Computed values

crystal; space group; system; functional; remark; highest zone-center phonon [cm⁻¹]; observed
YAl₃O₆; No. 146; uniaxial strain ε = -2.4% along [0001]; MACE-MPA-0 (machine-learned potential); without LO-TO splitting; 749; -
TiGeC2; P63mc; -; PET-MAD-S 1.6 (machine-learned potential); without LO-TO splitting; 724; -
PbSi₅C₆; No. 156; -; GFN1-xTB (tight binding); without LO-TO splitting; 881; -
wurtzite InN; P63mc; -1% uniaxial strain along [0001]; DFT-PBEsol; without LO-TO splitting; 567; InN (F-43m): highest zone-centre phonon 457 cm⁻¹ (film, Raman scattering)